We ran DFT-r2SCAN on Cu2HfP2 (P-3m1) (remark: without LO-TO splitting) and found that its highest Γ-point phonon frequency is 359 cm⁻¹.

We ran TASK on MnO (Cmc21) (-1% biaxial strain in the (001) plane) and found that its magnetization M is 0.00 μB/atom.

When CuZn2AlS4 (I-42m) is calculated with DFT-r2SCAN, the lowest Γ-point phonon frequency excluding acoustic modes (imaginary reported as negative) is 86.85 cm⁻¹, the average κ_L at room temperature is 12.14 W/m-K, the κ_lat ⊥ c at room temperature is 11.99 W/m-K, the lattice contribution to the c-axis thermal conductivity at room temperature is 12.43 W/m-K and the κ_l,avg (300 K, no isotope scattering) is 12.30 W/m-K.

We ran DFT-r2SCAN on CsKPbF6 (P3m1) (-1% isotropic strain within the (0001) plane) and found that its average electronic part of the relative permittivity is 2.286, its n_∞ (orientational average) is 1.512 and its signed birefringence (n_ε − n_ω) is -0.020.

We ran DFT-HSE06 on Pd6CuAu2Zn3 (Cmmm) and found that its heat of formation is -0.50 eV per atom.

When Ba4Li3AgSb4 (Imm2) is calculated with DFT-r2SCAN, the D_calc is 5.038 g/cm³, the avg. NN distance r_NN is 3.090 Å, the a-axis lattice constant is 4.901 Å, the lattice parameter b is 18.46 Å, the unit-cell edge length c is 8.488 Å and the mean Sb-site bond distance (CN = 3) is 2.830 Å.

When CaMg6Sc (P-6m2) (cell parameters taken from CaMg6Y) is calculated with DFT-r2SCAN, the N(E) within ~0.2 eV of E_F is 0.738 states/eV per atom.

We ran DFT-PBEsol on LuAuTe2 (R-3m) and found that its calculated minimum direct energy gap is 1.065 eV.

We ran DFT-r2SCAN on W2VC3 (Cm) and found that its electron-phonon mass enhancement parameter λ is 0.564 and its mean free path l_e of conduction electrons at room temperature is 3.695 nm.

We ran DFT-PBEsol on Sr2MnHgO2Se2 (Cm) and found that its polycrystalline longitudinal elastic wave velocity v_l is 3.820 km/s, its transverse wave speed c_T in a polycrystalline solid is 1.933 km/s and its Debye characteristic temperature from elastic data is 231.8 K.

We ran HISS on Mg2CdZn2O5 (I-4m2) and found that its Debye characteristic temperature from elastic data is 426.5 K.

We ran AM05 on AlCl3 (R-3c) (remark: doubtful: it includes the strain energy of another functional's geometry) and found that its heat of formation is -1.32 eV per atom. Experiment gives AlCl3 (CrCl3 type) a formation enthalpy of -704 kJ/mol (298 K).

When Cs3Au2Br (Immm) is calculated with DFT-r2SCAN, the electron effective mass is 0.52 m_0.

When As3PS6 (P2_1) is calculated with r2SCAN+D3(BJ), the average bond length from As to its 3 closest atoms is 2.278 Å and the average bond length from P to its 3 closest atoms is 2.132 Å.

We ran DFT-HSE06 on InGa2N3 (P3m1) (-1.2% isotropic strain within the (0001) plane) and found that its calculated minimum direct energy gap is 1.575 eV.

When CaAg2 (Imma) (+3% isotropic strain within the (010) plane) is calculated with r2SCAN+D3(BJ)-ATM, the volume is 23.4 Å³ per atom. Experiment gives unstrained CaAg2 (Imma) a volume of 23.05 Å³/atom (diffraction).